DFT results

Q: What does MEAM (force field) give for hcp rhodium metal (P63/mmc) (+2.4% uniaxial strain along [11-20]) (remark: without LO-TO splitting)?
A: The top optical phonon is 318 cm-1.

Q: What does DFT (PBE) give for Mn2TiSnO6 (R3) (on the lattice of Mn2ZrSnO6)?
A: The net moment is 0.00 μB/atom.

Q: What does PBE0@PBE give for cadmium metastannate (R32)?
A: The theoretical smallest direct gap is 2.846 eV.
As measured, CdSnO3 (Pnma) has an optical gap of 3.0 eV (at an unstated temperature).

Q: What does r2SCAN+rVV10 give for Ni3Zn (Pm-3m) (on the lattice of Ni3Si)?
A: The theoretical band gap is 0.00 eV.

Q: What does MACE-MPA-0+D3(BJ) (machine-learned potential) give for Ta2SnTiO8 (I-42m)?
A: The lowest optical phonon at the zone centre (negative if imaginary) is -181.5 cm⁻¹.

Q: What does DFT-LDA give for B-niobium(V) oxide?
A: The theoretical band gap is 2.57 eV.
In the lab, Nb2O5 (phase not stated) shows a band gap of 3.4 eV (approximate).

Q: What does DFT (PBEsol) give for Be3CdO4 (Pm)?
A: The lattice constant a is 4.562 Å, the lattice constant b is 2.819 Å, the lattice constant c is 5.893 Å, the density is 4.459 g/cm³, the mean distance to the nearest neighbour is 1.660 Å and the β of the conventional cell is 91.06 °.

Task: estimate the rVV10 result for Mo2SeTe3 (P3m1) (remark: without LO-TO splitting).
Answer: top optical phonon 295 cm-1

Q: What does optB86b-vdW give for SnSi4Ge5 (I-4) (-1% uniaxial strain along [001])?
A: The mean electron mass is 0.27 m_e.

Q: What does rSCAN give for ZrTiVN3 (P-3m1) (P-3m1 order with 0% unlike pairs) (remark: doubtful: it includes the strain energy of another functional's geometry)?
A: The energy of formation is -1.66 eV/atom.

Task: estimate the DFT (PBE) result for TiTa2Ni3 (P-3).
Answer: net moment 0.00 μB/atom

Task: estimate the r2SCAN meta-GGA result for Al3As2Sb (Cm) (remark: doubtful).
Answer: mean electron mass 0.33 m_e

Task: estimate the DFT (PBEsol) result for Ga5InN6 (C2/m).
Answer: mean distance from the Ga site to its 6 nearest neighbours 2.139 Å

Task: estimate the DFT (PBEsol) result for L12 Fe3Ge (-1.5% uniaxial strain along [110]).
Answer: net moment 1.56 μB/atom
As measured, unstrained Fe3Ge (cubic, Pm-3m) has a saturation moment per atom of 1.65 μB.

Q: What does DFT (PBEsol) give for Sc3Ga2AlN6 (Cm) (+1.6% biaxial strain in the (100) plane)?
A: The mean electron mass is 0.30 m_e.

Task: estimate the PBE+D3(BJ) result for Mg3Zn2O5 (I4/mmm).
Answer: hole mass (harmonic mean over directions) 0.855 m_e

Task: estimate the DFT (PBEsol) result for Cr2NbMoN4 (P3m1).
Answer: theoretical band gap 0.00 eV

Q: What does DFT (PBEsol) give for NbAg5Sn2 (Pmm2)?
A: The volume is 18.3 Å³/atom.

Q: What does r2SCAN+rVV10 give for Ca2SbBr (P-6m2)?
A: The theoretical band gap is 1.55 eV.

Q: What does DFT (PBE) give for In2GaAl3N6 (P31m) (P31m order with 33% unlike pairs)?
A: The volume is 12.5 Å³/atom.

Q: What does r2SCAN meta-GGA give for manganese(II) sulfide (P63/mmc) (-3.6% uniaxial strain along [0001])?
A: The theoretical smallest direct gap is 1.052 eV.

Q: What does PET-OMAD-S+D3(BJ) (machine-learned potential) give for mercurous bromide (I4/mmm)?
A: The volume is 27.5 Å³/atom.
In experiments on HgBr (I4/mmm), the volume is 30.00 Å³/atom (diffraction).

Q: What does r2SCAN meta-GGA give for Cr3P (I-42m)?
A: The volume is 11.2 Å³/atom.

Q: What does DFT (PBEsol) give for zinc-blende HgSe (F-43m)?
A: The mean distance to the nearest neighbour is 2.660 Å, the lattice constant a is 6.143 Å and the mean distance from the Se site to its 4 nearest neighbours is 2.660 Å.
When it is measured, a = 6.08 Å (zincblende).

Q: What does BLYP give for Ni3SeO6 (R3) (remark: not the ground state)?
A: The largest spin moment on one atom is 1.550 μB.

Task: estimate the DFT (PBEsol) result for HZO (P4/nbm).
Answer: volume 10.8 Å³/atom

Task: estimate the PET-OMAD-S (machine-learned potential) result for Ruddlesden–Popper LiLaTiO4 (-2.25% biaxial strain in the (001) plane) (remark: doubtful: it relaxed to a cell whose proportions differ from the given one's by over 8%).
Answer: volume 11.6 Å³/atom
Measurements on unstrained LiLaTiO4 (P4/nmm) find a volume of 12.28 Å³/atom (diffraction).

Q: What does PET-MAD-S 1.6 (machine-learned potential) give for TiVSi2 (R-3m)?
A: The volume is 15.2 Å³/atom.

Task: estimate the rev-vdW-DF2 result for IrNiGe (P63/mmc) (remark: doubtful: it includes the strain energy of another functional's geometry).
Answer: energy of formation -0.12 eV/atom

Task: estimate the DFT (PBE) result for a 2D slab of ReSTe.
Answer: density of states within about 0.2 eV of the Fermi level 0.856 states/eV per atom and mean in-plane Young's modulus of the sheet 80.70 N/m

Q: What does PBE+SOC give for MnNiSe2 (R-3m) (remark: doubtful)?
A: The density of states within about 0.2 eV of the Fermi level is 0.302 states/eV per atom, the mean Fermi velocity is 4.326 10⁵ m/s and the largest spin moment on one atom is 3.859 μB.

Q: What does GLLB-SC give for Pb2Zn2S3Se (P3m1)?
A: The theoretical smallest direct gap is 2.330 eV.